{"compound": "Ag2SiSe3", "space_group": "Cmc21", "method": "r2SCAN+rVV10", "electron effective mass [m_0]": 0.16}
{"compound": "triclinic C6H6NO8PrS", "space_group": "P-1", "method": "r2SCAN+rVV10", "elastic tensor component C44 [GPa]": 23.1, "elastic tensor component C55 [GPa]": 14.8, "elastic tensor component C66 [GPa]": 8.5, "elastic tensor component C14 [GPa]": 3.7, "elastic tensor component C15 [GPa]": -1.7, "elastic tensor component C16 [GPa]": -2.3}
{"compound": "monoclinic KAuI3", "space_group": "P21/c", "method": "r2SCAN+rVV10", "electron effective mass [m_0]": 0.32}
{"compound": "orthorhombic Mg8RuAu2", "space_group": "Immm", "method": "DFT (r2SCAN)", "wavelength of the reflectance dip [nm]": 600, "dip reflectivity R_dip [%]": 59}
{"compound": "orthorhombic BaCaCuGe3", "space_group": "Fmmm", "method": "DFT (r2SCAN)", "mean atomic volume [Å³ per atom]": 24.3}
{"compound": "orthorhombic YGa", "space_group": "Cmcm", "method": "DFT (r2SCAN)", "lightness (L*)": 72, "a*": 0.00, "b* (CIELAB color)": 6, "CIE 1976 a,b chroma": 6}
{"compound": "C15 LuRh2", "space_group": "Fd-3m", "method": "DFT (r2SCAN)", "average Lu Bader charge [e]": 1.62, "average Rh Bader charge [e]": -0.81}
{"compound": "orthorhombic Ca2Au2Sn", "space_group": "Immm", "method": "DFT (r2SCAN)", "bare intraband plasma frequency ħω_p [eV]": 3.99, "minimum Drude plasma frequency over polarization directions [eV]": 2.17, "ħω of the lowest plasmon [eV]": 10.75, "Q_LSP (−ε′/ε″) at 633 nm": 0.87, "opaque-surface solar absorptance α_sol [%]": 35, "visible light transmittance of a 10 nm film [%]": 32}
{"compound": "orthorhombic CrCo3", "space_group": "Pmmn", "method": "DFT (r2SCAN)", "spectral reflectance R(λ) at 450 nm [%]": 66, "spectral reflectance R(λ) at 550 nm [%]": 68, "spectral reflectance R(λ) at 633 nm [%]": 66, "spectral reflectance R(λ) at 650 nm [%]": 65}
{"compound": "Sr3Th2NpN6", "space_group": "C2/m", "method": "r2SCAN shifted to the HSE06 gap", "theoretical absorption threshold measured from the band-gap energy [eV]": 0.01, "photon energy at which the direct absorption coefficient reaches 10 μm⁻¹ [eV]": 2.70, "coefficient of direct absorption for 589 nm light [per μm]": 7.4, "ideal PCE at 0.5 μm absorber thickness (direct transitions only) [%]": 32.5}
{"compound": "Ba2Au3In6", "space_group": "P-62m", "method": "DFT (r2SCAN)", "interband ε_2 at 0.5 eV": 67, "interband ε_2 at 0.75 eV": 65, "interband ε_2 at 1 eV": 48, "interband ε_2 at 1.25 eV": 26, "interband ε_2 at 1.5 eV": 20, "interband ε_2 at 2 eV": 17}
{"compound": "tetragonal Zr4Co3In16", "space_group": "P4/mmm", "method": "DFT (r2SCAN)", "bare intraband plasma frequency ħω_p [eV]": 3.02, "minimum Drude plasma frequency over polarization directions [eV]": 2.39, "ħω of the lowest plasmon [eV]": 12.89, "opaque-surface solar absorptance α_sol [%]": 43, "visible light transmittance of a 10 nm film [%]": 20, "width of the photon-energy range with hyperbolic dispersion [eV]": 0.00}
{"compound": "monoclinic EuSb2F12", "space_group": "C2", "method": "r2SCAN+rVV10", "mean atoms-in-molecules (AIM) basin volume for Eu [Å³]": 18.9, "mean atoms-in-molecules (AIM) basin volume for Sb [Å³]": 8.5, "mean atoms-in-molecules (AIM) basin volume for F [Å³]": 15.5}
{"compound": "monoclinic Ba3ZnIn", "space_group": "P21/c", "method": "DFT (r2SCAN)", "nearest-neighbour spacing d(In–In) [Å]": 2.97, "minimum zinc–indium bond distance d_min [Å]": 3.38, "minimum barium–zinc bond distance d_min [Å]": 3.42, "minimum barium–indium bond distance d_min [Å]": 3.49}
{"compound": "Sm2NiMnO6", "space_group": "P21/c", "method": "hybrid DFT (HSE06)", "remark": "4f levels left out", "theoretical E_g (direct) [eV]": 3.34}
{"compound": "monoclinic NaSCN·2H2O", "space_group": "C2/c", "method": "r2SCAN+rVV10 shifted to the HSE06 gap", "photon energy at which the direct absorption coefficient reaches 1 μm⁻¹ [eV]": 5.57, "theoretical absorption threshold measured from the band-gap energy [eV]": 0.27, "photon energy at which the direct absorption coefficient reaches 10 μm⁻¹ [eV]": 5.84, "coefficient of direct absorption for 589 nm light [per μm]": 0.00, "ideal PCE at 0.5 μm absorber thickness (direct transitions only) [%]": 0.0}
{"compound": "Rb2Sb4O11", "space_group": "C2/m", "method": "DFT (r2SCAN)", "mean atomic volume [Å³ per atom]": 15.8, "experimental value": "volume 15.59 Å³/atom (120 K, diffraction)"}
{"compound": "Rh2AuAl3", "space_group": "P4/mmm", "method": "DFT (r2SCAN)", "N(E_F) with SOC [per eV per atom]": 0.26}
{"compound": "hexagonal ZrMnC", "space_group": "P-62m", "method": "DFT (r2SCAN)", "mean atomic volume [Å³ per atom]": 12.3}
{"compound": "Ag2SnSe3", "space_group": "Cmc21", "system": "119Sn Mössbauer spectrum", "method": "r2SCAN+rVV10", "Sn isomer shift relative to CaSnO3 or SnO2 [mm/s]": 1.76, "Sn quadrupole splitting [mm/s]": 1.08, "electric field gradient V_zz at Sn [×10²¹ V/m²]": -12.2, "(V_xx − V_yy)/V_zz at the Sn site": 0.63}
{"compound": "orthorhombic Ti3Ru4Sn", "space_group": "Pmmm", "method": "DFT (r2SCAN)", "Ti 3d PDOS at E_F (states/eV/Ti atom)": 0.17, "Ru 4d PDOS at E_F (states/eV/Ru atom)": 0.065, "Sn 5s PDOS at E_F (states/eV/Sn atom)": 0.019, "Sn 5p PDOS at E_F (states/eV/Sn atom)": 0.043}
{"compound": "tetragonal Hf2Ni9Zn", "space_group": "P4/mmm", "method": "DFT (r2SCAN)", "m(Hf) [Bohr magnetons]": -0.03}
{"compound": "C17H14CuN3S", "space_group": "P-1", "method": "r2SCAN + SOC", "hole-band spin splitting [meV]": 0.00, "spin-splitting parameter α of the valence band [eV Å]": 0.00, "energy separation of the spin-split conduction bands [meV]": 0.00, "spin-splitting strength α in the conduction band [eV Å]": 0.00}
{"compound": "tetragonal Sr2Ag3AuSb4", "space_group": "P-4m2", "method": "r2SCAN+rVV10", "Re(ε) at 633 nm": 8.7, "imaginary part of the dielectric function at 633 nm": 11}